Simulation summary

formula  symmetry  functional  remark  atomic volume [Å³/atom]  experimental value
Ni2NbAl  Fm-3m  PBE+D3  -  13.0  -
Re4Si7  Cm, monoclinic  r²SCANh  -  13.6  -
gamma-CuBr  F-43m, cubic  vdW-DF3-opt2  -  22.7  volume = 23.03 Å³/atom (diffraction)
NbI5  P-1, triclinic  B3LYP  it relaxed far from the starting structure  148.0  volume = 37.95 Å³/atom (diffraction)
PrPt  Pnma, orthorhombic  LAK  -  26.0  -
NaCeP2Se6  P21/c, monoclinic  BLYP  -  29.0  volume = 25.52 Å³/atom (293 K, diffraction)
NaLuS2  R-3m, rhombohedral  vdW-DF3-opt2  -  21.3  volume = 21.69 Å³/atom (300 K, diffraction)
ZrSeS  P3m1  BEEF-vdW  -  26.4  -
rocksalt ThN  Fm-3m, cubic  vdW-DF-cx  -  17.0  volume = 17.01 Å³/atom (diffraction)
Ag2VI3O11  Pbca  DFT-r2SCAN  -  14.4  -
BaB6  Pm-3m  DFT (LDA)  -  10.6  volume = 11.11 Å³/atom (diffraction)
rocksalt CsF  -  HSE06+D3  -  26.3  volume = 27.11 Å³/atom (diffraction)
Gd(NO3)(OH)2  P21  DFT-PBEsol  -  9.9  volume = 10.11 Å³/atom (296 K, diffraction)
hexagonal Laves phase ZrAl2  -  rVV10  -  17.8  -
YNiAl  P-62m  DFT-HSE06  -  18.1  -
delafossite CuCrO2  -  r²SCAN0  -  10.8  volume = 10.91 Å³/atom (diffraction)
V5Ge3  I4/mcm, tetragonal  revTPSS  -  13.4  V5Ge3 (P63/mcm): volume = 14.23 Å³/atom (diffraction)
SrMgF4  P21, monoclinic  vdW-DF3-opt2  -  13.3  volume = 13.31 Å³/atom (298 K, diffraction)
GaF3  R-3c, rhombohedral  OFR2  -  11.4  volume = 11.77 Å³/atom (293 K, diffraction)
CdSiO3  P21/c, monoclinic  LAK  -  13.0  volume = 12.62 Å³/atom (293 K, diffraction)
o-LiBH4  -  AM05  -  8.9  -
orthorhombic BaI2  -  SCAN  -  42.8  volume = 42.18 Å³/atom (diffraction)
lacunar spinel GaNb4S8  -  r²SCANh  -  19.3  volume = 19.15 Å³/atom (50 K, diffraction)
orthorhombic BeSiN2  Pna21, orthorhombic  DFT-PBE  -  8.5  volume = 8.36 Å³/atom (diffraction)
Na2Ti6O13  C2/m, monoclinic  vdW-DF-cx  -  12.2  volume = 12.20 Å³/atom (diffraction)
RuIn3  P42/mnm, tetragonal  vdW-DF2  -  25.6  -
EuZn2P2  P-3m1, trigonal  r²SCAN+D4  -  19.4  -
RuO2  P42/mnm, tetragonal  r²SCAN+D4  -  10.4  volume = 10.45 Å³/atom (diffraction)
half-Heusler HfPdSn  -  MACE-MPA-0 (a learned potential that was trained on PBE), at its own relaxed structure and not DFT's  -  21.5  volume = 20.83 Å³/atom (diffraction)
CoSb2O6  P42/mnm  BEEF-vdW  -  11.9  volume = 11.14 Å³/atom (diffraction)
C54-TiSi2  -  B3LYP  -  14.4  volume = 14.14 Å³/atom (diffraction)
c-BN  -  DFT (LDA)  -  5.7  volume = 5.91 Å³/atom (diffraction)